{"formula": "zinc-blende CdTe", "sg": "F-43m", "case": "(110) surface, 11.7 Å film", "xc": "DFT-PBE", "VBM depth below vacuum [eV]": 5.27, "measured": "ionisation energy = 5.78 eV ((110) face)"}
{"formula": "rutile SnO2", "sg": "P42/mnm", "case": "(001) surface, 9.7 Å film", "xc": "optB86b-vdW", "VBM depth below vacuum [eV]": 6.69, "measured": "SnO2 (rutile, P42/mnm): ionisation energy = 8.5 eV"}
{"formula": "RbKCl2", "sg": "R-3m", "case": "(11-20)-oriented surface, 6.8 Å film", "xc": "PBE+D3(BJ)", "electron affinity χ [eV]": 1.49}
{"formula": "TiMoSi4", "sg": "P2/c", "case": "(001) surface, 8.9 Å film", "xc": "DFT (r2SCAN)", "electronic DOS in a window of about ±0.2 eV centered on the Fermi energy [states/eV per atom]": 0.524}
{"formula": "In2AlPAs2", "sg": "Cm", "case": "(010)-oriented surface, 4.2 Å film", "xc": "RPBE+D3", "remark": "doubtful: it includes the strain energy of another functional's geometry", "E_surf [J m⁻²]": 0.59}
{"formula": "HfTiSi4", "sg": "Amm2", "case": "neutral Si antisite on the Hf site, 30-atom cell, from the pure elements", "xc": "PET-OMAD-S (machine-learned potential)", "defect formation enthalpy ΔHf [eV]": 3.76}
{"formula": "Na2Be2O3", "sg": "P2_1/c", "case": "Hg incorporated on the Na sublattice, 1 in 8", "xc": "DFT (r2SCAN)", "calculated maximum gap around the Fermi energy [eV]": 2.566, "calculated HOMO-LUMO energy gap ΔEHL [eV]": 0.070}
{"formula": "2H-GaAs", "case": "(11-20)-oriented surface, 4.0 Å film", "xc": "DFT-PBEsol", "E_surf [J m⁻²]": 0.53, "measured": "GaAs (F-43m): surface energy = 0.87 J/m² ((110) face, fracture energy, fracture experiments)"}
{"formula": "Hg4SeTe3", "sg": "Cm", "xc": "PET-OMat-S+D3(BJ) (machine-learned potential)", "V/N [Å^3/atom]": 33.8}
{"formula": "Ba2Sr3Ta2Nb2O15", "sg": "P3m1", "xc": "SevenNet-l3i5+D3(BJ) (machine-learned potential)", "V/N [Å^3/atom]": 14.0}
{"formula": "Ba3CdInSb4", "sg": "Cm", "xc": "SevenNet-0 (machine-learned potential)", "B0 [GPa]": 25}
{"formula": "In2SeS", "sg": "P-3m1", "case": "sheet, 1 layer", "xc": "PBE+D3", "calculated VBM–CBM gap [eV]": 1.71}